Experimentally, Si0.75Ge0.25 (diamond-type random alloy, Fd-3m) has a highest zone-centre phonon of 502 cm⁻¹ (film, 300 K, Raman scattering). At the DFT-PBEsol level, GeSi3 [Fmm2] (-1% uniaxial strain along [001]) (remark: without LO-TO splitting) shows a highest phonon wavenumber at q = 0 (without LO–TO splitting) of 502 cm^-1.